{"compound": "MgBeSi2C3", "space_group": "P6_3/mmc, no. 194", "system": "(20-21) face", "method": "r2SCAN", "remark": "may be polar", "specific surface energy [J m⁻²]": 2.18}
{"compound": "ordered Ga0.5Al0.5S", "space_group": "C2/c, no. 15", "method": "r2SCAN", "crystal density [g cm⁻³]": 2.75, "decomposition energy ΔEd (compound minus competing phases) [meV/atom]": 145, "atomisation energy per atom [eV atom⁻¹]": 3.91}
{"compound": "Ga2Al3Sb3Te3", "space_group": "P1, no. 1", "method": "MPB, on r2SCAN+rVV10 with the gap of HSE06", "remark": "the shortest wavelength that was tried", "shortest wavelength with anomalous dispersion in a waveguide [nm]": 1038}
{"compound": "tetragonal chromium monoboride", "space_group": "I4_1/amd, no. 141", "method": "r2SCAN", "B0 [GPa]": 270, "lab value": "CrB (Cmcm): bulk modulus 269 GPa (powder, X-ray diffraction under hydrostatic compression)"}
{"compound": "Y3GaN", "space_group": "Pm-3m, no. 221", "method": "r2SCAN", "volume [Å^3/atom]": 21.2}
{"compound": "AgScSe2", "space_group": "R-3m, no. 166", "system": "(10-14) face", "method": "r2SCAN", "IP [eV]": 5.29}
{"compound": "Mg3Si2Te6", "space_group": "R-3, no. 148", "method": "r2SCAN+rVV10", "shear modulus G [GPa]": 23, "Young's modulus [GPa]": 56}
{"compound": "Ti2O3F2", "space_group": "I4_1/amd, no. 141", "method": "r2SCAN", "volume [Å^3/atom]": 12.7}